First-principles data

Compound & Space group & System & Method & Remark & Result & observed \\
\hline
ilmenite-type zinc metasilicate & No. 148 & Sb substitutional on Si (SbSi), 1/8 substitution & LDA & - & net spin magnetisation per cell 0.925 Bohr magnetons; maximum atom-resolved spin moment 0.224 Bohr magnetons & - \\
(100) Zr₃Se₂ surface & No. 139 & film thickness 3.7 Å & r²SCAN+SOC & - & density of states within about 0.2 eV of the Fermi energy 1.561 states/eV per atom & - \\
Lu4Rh7Ge6 & Im-3m & - & r2SCAN & - & a-axis lattice constant 8.258 angstrom & a = 8.244 Å (diffraction) \\
Hf3SnN2 & P63/mmc & neutral Sn-on-Hf antisite (6-fold site), 36-atom cell & r2SCAN & - & density of states within about 0.4 eV of the Fermi energy 0.269 states/eV per atom & - \\
triclinic bismuth orthoniobate & - & - & r²SCAN+D3(BJ)-ATM & - & formation energy from the elements -2.32 eV per atom & - \\
Ca₂MgO₃ & No. 164 & - & MACE-MPA-0 (machine-learned potential) & - & lowest optical-branch frequency at the BZ center (negative for an imaginary mode) 156.3 1/cm & - \\
Li2CO3 & P63/mcm & Mg substituting for Li, 1 in 12 & r2SCAN & - & calculated width of the largest electronic gap close to E_F 4.358 eV; calculated energy gap between occupied and unoccupied states 0.000 eV & undoped Li2CO3 (C2/c): optical gap 7.5 eV (roughly, between 7.1 and 7.6 eV by the onset's assumed shape, at 295 K, by reflection electron energy loss spectroscopy) \\
Ba₂TiSnO₆ & No. 225 & neutral Ti self-interstitial (Tiᵢ), cell size N_atoms = 40 & r2SCAN & doubtful & maximum atom-resolved spin moment 0.776 Bohr magnetons & - \\